Crystal & Symmetry & System & experiment & Theory & Remark & Result \\
\hline
InBAl$_2$As$_4$ & Pm, monoclinic & -1.6% uniaxial strain along [100] & - & LDA & doubtful & hole effective mass (harmonic mean over directions) 0.167 mₑ \\
AgAs$_2$ & Pnnm, orthorhombic & - & - & r²SCAN & - & D(E) averaged from about 0.2 eV below to about 0.2 eV above E$_F$ 0.245 states/eV per atom \\
cubic BaSnO$_3$ & Pm$\bar{3}$m, cubic & +1.2% biaxial strain in the (110) plane & - & GGA-PBE & - & energy relative to the unstrained structure 3.448 meV atom⁻¹; half-trace of the in-plane stress tensor (compression negative) 3.276 GPa \\
NbWTe4 & - & sheet, +3% uniaxial strain in its plane, at right angles to a shortest lattice vector & - & GGA-PBE & - & E$_{vac}$ − E$_F$ 4.92 eV \\
LaScO$_3$ & P3m1, trigonal & - & - & GGA-PBE & - & electron band mass 0.98 mₑ \\
InAl$_2$GaO$_6$ & R3, rhombohedral & +1% biaxial strain in the (0001) plane & - & GGA-PBE & - & static k value 14.4 \\
TiNiSi2 & P4/mmm & +0.75% biaxial strain in the (010) plane & - & GGA-PBEsol & - & unit cell dimension c 3.521 angstrom; volumetric mass density 5.409 g/cm3; average nearest-neighbor distance ⟨d$_{NN}$⟩ 2.563 angstrom; minimum first-shell distance around Ni 2.563 angstrom; largest Ni–ligand distance in the first coordination shell 2.664 angstrom \\
Nb$_5$VN$_3$ & Cm, monoclinic & -1.5% biaxial strain in the (001) plane & - & RPBE & - & D(E) averaged from about 0.2 eV below to about 0.2 eV above E$_F$ 0.435 states/eV per atom \\
CuCo$_2$Te$_4$ & Fd$\bar{3}$m, cubic & - & - & GGA-PBEsol & doubtful: it includes the strain energy of another functional's geometry & E$_f$ -0.14 eV/atom \\
InLiSe & P4/mmm & - & - & WC & doubtful & average band velocity magnitude at E$_F$ 7.420 10⁵ m/s \\
InSc2BN4 & Cm & -0.75% biaxial strain in the (010) plane & - & r2SCANh & - & computed band-gap energy 1.84 eV \\
YTe & F$\bar{4}$3m, cubic & - & YTe (Fm-3m): volume 28.30 Å³/atom (diffraction) & revPBE & - & atomic volume 41.2 A^3/atom \\
Ti3Co3GeSi2 & P-62m & at 6 GPa & - & SevenNet-l3i5 (machine-learned potential) & - & atomic volume 12.7 A^3/atom \\
TiGaSb & Fdd2, orthorhombic & +1.5% shear strain between [001] and [010] & - & GGA-PBEsol & - & D(E) averaged from about 0.2 eV below to about 0.2 eV above E$_F$ 0.388 states/eV per atom; energy relative to the unstrained structure 0.650 meV atom⁻¹; σ$_{shear}$ 0.768 GPa \\
HfVS4 & P-4m2 & - & - & GGA-PBEsol & - & total magnetic moment per atom 0.17 μB per atom \\
Ni$_3$Cu$_3$Al$_2$ & P$\bar{4}$m2, tetragonal & -1% biaxial strain in the (110) plane & - & GGA-PBEsol & - & relative change in the (110) interplanar spacing 0.849 % \\